DFT results

compound & symmetry & case & functional & remark & result & experiment \\
\hline
BaIr & #166 & - & r²SCAN & - & lattice constant a 4.394 Å; lattice constant c 27.15 Å; density 7.234 g/cm³; mean distance to the nearest neighbour 2.917 Å; shortest distance from Ir to another atom 2.537 Å & - \\
C$_{26}$H$_{10}$N$_{4}$Se$_{4}$ & #2 & - & r²SCAN+rVV10 & doubtful & mean electron effective mass 1.45 electron masses & - \\
PtVMoTe6 & Cm & - & LDA & - & computed band gap 0.00 eV & - \\
C15 TiCr$_{2}$ & - & -2.4% uniaxial deformation along [111] & GGA-PBEsol & - & volume 12.9 Å³ per atom & unstrained TiCr2 (P63/mmc): volume 14.05 Å³/atom (diffraction) \\
ordered Al$_{0.8}$Ga$_{0.2}$As & #82 & - & PBEsol+D3 & - & volume 22.9 Å³ per atom & - \\
Fe$_{3}$Co$_{3}$Pt$_{2}$ & #99 & - & EAM (force field) & doubtful: it relaxed to a cell whose proportions differ from the given one's by over 8%; without LO-TO splitting & highest zone-center phonon frequency 291 cm⁻¹ & - \\
IrCo$_{5}$ & #12 & - & LDA & doubtful & volume 10.6 Å³ per atom & - \\
Pb$_{4}$Zn$_{2}$Se$_{3}$Te$_{3}$ & #12 & pressure: 3 GPa & SOGGA & - & volume 25.5 Å³ per atom & - \\
Hg$_{3}$Zn$_{3}$SSe$_{5}$ & #156 & - & PET-MAD-S 1.6 (machine-learned potential) & without LO-TO splitting & highest zone-center phonon frequency 269 cm⁻¹ & - \\
Tl$_{2}$SnF$_{2}$Cl$_{4}$ & #12 & +1% (001) biaxial strain & rev-vdW-DF2 & - & mean electron effective mass 0.84 electron masses & - \\
Cs3SO4Cl & P-43m & - & r²SCAN+rVV10 & - & computed band gap 4.40 eV & - \\
WAs & Cmcm & - & SevenNet-0 (machine-learned potential) & doubtful: it relaxed to a cell whose proportions differ from the given one's by over 8% & volume 16.2 Å³ per atom & - \\
ordered LaP$_{0.2}$As$_{0.8}$ & #71 & - & GGA-PBEsol & - & volume 28.1 Å³ per atom & - \\
Ta$_{15}$Co & #65 & - & SevenNet-0 (machine-learned potential) & - & volume 17.8 Å³ per atom & - \\
ZrPd$_{2}$Al & #194 & - & PET-OMAD-S (machine-learned potential) & - & bulk modulus 145 GPa & - \\
TiAu4 & I4/m & - & optPBE-vdW & doubtful: the average over energy may be far from the value at the Fermi level itself, and can even change the other way & density of states within about 0.2 eV of the Fermi level 0.775 states/eV per atom & - \\
Ru$_{7}$Ag & #42 & - & r²SCAN & - & density of states within about 0.2 eV of the Fermi level 1.020 states/eV per atom & - \\
Mg2Sc3MnS8 & R-3m & at 2 GPa & GGA-PBEsol & - & volume 20.0 Å³ per atom & - \\
ReCo$_{3}$ & #194 & fixed ReIr$_{3}$ cell & GGA-PBEsol & - & computed band gap 0.00 eV & - \\
Ta$_{3}$Ru$_{3}$Ga$_{2}$ & #160 & - & GGA-PBEsol & - & density of states within about 0.2 eV of the Fermi level 0.657 states/eV per atom & - \\
BaCaCdP$_{2}$ & #36 & fixed BaCaZnP$_{2}$ cell & r²SCAN & - & hole mass (harmonic mean over directions) 0.352 m_e & - \\
Na$_{2}$CuSnCl$_{6}$ & #146 & - & GGA-PBEsol & - & lowest optical phonon at the zone centre (negative if imaginary) 74.05 cm⁻¹ & - \\
Sc$_{2}$TaNbO$_{8}$ & #30 & - & MACE-MPA-0 (machine-learned potential) & - & formation energy -3.21 eV per atom & - \\
TiBr$_{2}$Cl & #38 & fixed ZrBr$_{2}$Cl cell & N12 & - & computed band gap 0.35 eV & - \\